Formula & Space group & System & experiment & Theory & Remark & Result \\
\hline
BeFe3Ti3Si2 & P-62m, No. 189 & - & - & DFT (r2SCAN) & - & highest magnetic moment on any atom 2.01 μ_B; net magnetization 0.00 T; magnitude of the spin polarization at the Fermi level 0.00 %; energy of the lowest non-ferromagnetic order relative to the ferromagnetic state -58 meV per magnetic atom \\
AgZn2InS4 & P-3m1 & - & - & r²SCANh & - & magnetization M 0.00 Bohr magnetons per atom \\
W2ZnO5 & P3m1, No. 156 & - & - & DFT (r2SCAN) & the magnetic order is undecided & magnetization M 0.03 Bohr magnetons per atom \\
RuGdO4 & Pca21, No. 29 & - & - & DFT (r2SCAN) & - & E_form -2.15 eV/atom \\
lanthanum nickel manganese oxide & R-3, No. 148 & - & La2NiMnO6 (P21/c): net moment = 0.495 μB/atom (roughly, at 5 K, from the saturation magnetisation, on a polycrystal) & r²SCAN+U & - & magnetization M 0.17 Bohr magnetons per atom \\
WTi2O6 & Pmn21, No. 31 & - & - & r²SCAN+U & - & D_calc 6.39 g/cc; ΔE vs. competing phases 14 meV atom⁻¹ \\
AuCoCuSe3 & C2/m, No. 12 & - & - & r²SCAN+rVV10 & - & D_calc 7.69 g/cc; ΔE vs. competing phases 113 meV atom⁻¹; crystal binding energy relative to isolated atoms 3.66 eV/atom; density of states at the Fermi energy 0.28 per eV per atom \\
Fe12V5O26(PO4) & C2 & - & - & r²SCAN+U & - & mean atomic volume 12.1 A^3/atom \\
Zn7Be5Si6O24 & P1 & - & - & hybrid DFT (HSE06) & - & calculated E_g 5.80 eV \\
PON & P-1 & no spin & PON (alloy, I-42d): formation enthalpy = -371.7 kJ/mol (298 K, high-temperature solution calorimetry in sodium molybdate melt) & r²SCAN+rVV10 & - & E_form -1.27 eV/atom \\
SnAlPtIrHf2Li2(110) & I212121, No. 24 & - & - & DFT (r2SCAN) & may be polar & surface formation energy 1.80 J/m^2 \\
BaY2WTe6 & P21/m & - & - & DFT (r2SCAN) & - & E_form -1.24 eV/atom \\
TiHfSe3 & Pnma, No. 62 & - & - & r²SCAN+rVV10 & - & D_calc 7.00 g/cc; ΔE vs. competing phases 11 meV atom⁻¹; crystal binding energy relative to isolated atoms 5.39 eV/atom; density of states at the Fermi energy 0.36 per eV per atom \\
Al3BC3 & Pnma, No. 62 & - & - & diffusion Monte Carlo on cohesion (with LDA's fixed nodes) & - & DMC atomization energy per atom 5.87 eV/atom \\
Y4As2Se3 & C2/m & - & - & r²SCAN+rVV10 & - & mean atomic volume 26.7 A^3/atom \\
Zn4PtSr & P-6m2, No. 187 & - & - & the RPA on a reaction (on r²SCAN's orbitals) & - & energy required to release solid zinc in the random-phase approximation 0.11 eV per Zn atom \\
NiNb3Si2 & Pnma, No. 62 & - & - & DFT (r2SCAN) & - & mean atomic volume 15.3 A^3/atom \\
Pd4CaSi2 & P42/mnm, No. 136 & - & - & isotropic Eliashberg theory in r²SCAN & - & r2SCAN superconducting transition temperature from isotropic Eliashberg theory 0.2 K \\
Nb15MnO11 & P4/mmm, No. 123 & - & - & DFT (PBEsol) & - & calculated E_g 0.00 eV \\
GeV2O7 & C2/c, No. 15 & - & - & r²SCAN+rVV10 & - & E_form -2.30 eV/atom \\
B3NO6 & C2, No. 5 & - & - & DFT (r2SCAN) & - & D_calc 0.73 g/cc; ΔE vs. competing phases 75 meV atom⁻¹; crystal binding energy relative to isolated atoms 5.91 eV/atom \\
Zr6MnTe2 & P-62m & (11-20) surface & - & DFT (r2SCAN) & - & surface formation energy 1.28 J/m^2 \\
CrO5P & Ama2, No. 40 & - & - & r²SCAN+U & - & E_form -2.04 eV/atom \\
Chevrel-phase Mo3CoS4 & P-1, No. 2 & - & - & DFT (PBEsol) & - & bulk modulus B_0 124 GPa \\
TcMoBr7 & P-1, No. 2 & - & - & r²SCAN+rVV10 & - & mean atomic volume 27.0 A^3/atom \\
CdAuCuO & P4mm, No. 99 & - & - & DFT (r2SCAN) & - & D_calc 10.08 g/cc; ΔE vs. competing phases 251 meV atom⁻¹; crystal binding energy relative to isolated atoms 3.21 eV/atom; density of states at the Fermi energy 0.19 per eV per atom \\
GeSb2Po2Te2 & R-3m & - & - & r²SCAN+D4 & with spin-orbit coupling & ΔE vs. competing phases 76 meV atom⁻¹ \\
Mn2Li6ON2S & R3m, No. 160 & - & - & DFT (r2SCAN) & - & E_form -1.06 eV/atom \\
In4NaAs3 & P-3m1, No. 164 & - & - & r²SCAN+rVV10 & - & calculated E_g 0.00 eV \\
indium manganite & R3m, No. 160 & - & - & hybrid DFT (HSE06) & - & calculated E_g 2.31 eV \\
Pd3RuP5 & P21/c, No. 14 & - & - & r²SCAN+rVV10 & - & E_form -0.42 eV/atom \\
Gd3YHf3O11 & P1 & - & - & hybrid DFT (HSE06) & - & calculated E_g 1.38 eV \\